SrAl2P2 (space group P63/mmc) / PBEsol+D3(BJ) / average volume per atom 21.8 Å³/atom
CoPSe (space group P21/c) / PET-OMat-S (machine-learned potential) / average volume per atom 15.1 Å³/atom
cadmium antimonide (CdSb2) (space group Pa-3) / PET-MAD-S 1.6 (machine-learned potential) / average volume per atom 29.3 Å³/atom
C5H5Br2N (space group Pca21), at 6 GPa / vdW-DF3-opt2 / average volume per atom 10.3 Å³/atom; vs expt.: C5H5Br2N (Pca21) at ambient pressure: volume = 13.58 Å³/atom (297 K, diffraction)
intermetallic Pt2Pb3 (space group P-3m1) / DFT (LDA) / average volume per atom 23.2 Å³/atom
Sn4C2AsSe (space group P-6m2) / DFT (LDA) / average volume per atom 18.6 Å³/atom
Zn2SnGeP4 (space group P1) / SevenNet-l3i5+D3(BJ) (machine-learned potential) / average volume per atom 21.0 Å³/atom
intermetallic PdCu4In3 (space group P3m1) / PET-OMat-S (machine-learned potential) / average volume per atom 17.3 Å³/atom